Computed values

At the r2SCAN, at 300 K with vibrations level, ScAlCO in P63mc, No. 186 shows a phonon-corrected volume V at room temperature from the r2SCAN meta-GGA of 11.72 Å³/atom. In the lab, ScAlCO (R-3m) shows a volume of 11.55 Å³/atom (293 K, diffraction). According to r2SCAN, at 300 K with vibrations, hexagonal osmium monoboride has a phonon-corrected volume V at room temperature from the r2SCAN meta-GGA of 10.39 Å³/atom. At the r2SCAN, at 300 K with vibrations level, MAX-phase Ti2GaN shows a phonon-corrected volume V at room temperature from the r2SCAN meta-GGA of 13.03 Å³/atom. According to r2SCAN, at 300 K with vibrations, layered hexagonal MgMoN2 has a phonon-corrected volume V at room temperature from the r2SCAN meta-GGA of 9.74 Å³/atom. As measured, it has a volume of 9.68 Å³/atom (298 K, diffraction). According to r2SCAN, at 300 K with vibrations, GdNi3Al9 in R32, No. 155 has a phonon-corrected volume V at room temperature from the r2SCAN meta-GGA of 16.15 Å³/atom. In the lab, it shows a volume of 16.26 Å³/atom (diffraction). According to r2SCAN, at 300 K with vibrations, RhCu8 in I4/mmm has a phonon-corrected volume V at room temperature from the r2SCAN meta-GGA of 11.91 Å³/atom. According to r2SCAN+rVV10, at 300 K with vibrations, NaNbO2 in P63/mmc, No. 194 has a phonon-corrected volume V at room temperature from the r2SCAN meta-GGA of 10.93 Å³/atom. In experiments on it, the volume is 11.01 Å³/atom (diffraction). At the r2SCAN, at 300 K with vibrations level, Bi12TiO20 in I23 shows a phonon-corrected volume V at room temperature from the r2SCAN meta-GGA of 16.45 Å³/atom. Experimentally, it has a volume of 16.09 Å³/atom (293 K, diffraction). At the r2SCAN, at 300 K with vibrations level, Sr2PbO4 (strontium orthoplumbate) in Pbam, No. 55 shows a phonon-corrected volume V at room temperature from the r2SCAN meta-GGA of 15.89 Å³/atom. When Sr2PbO4 (Pbam) is measured, the volume is 15.47 Å³/atom (diffraction).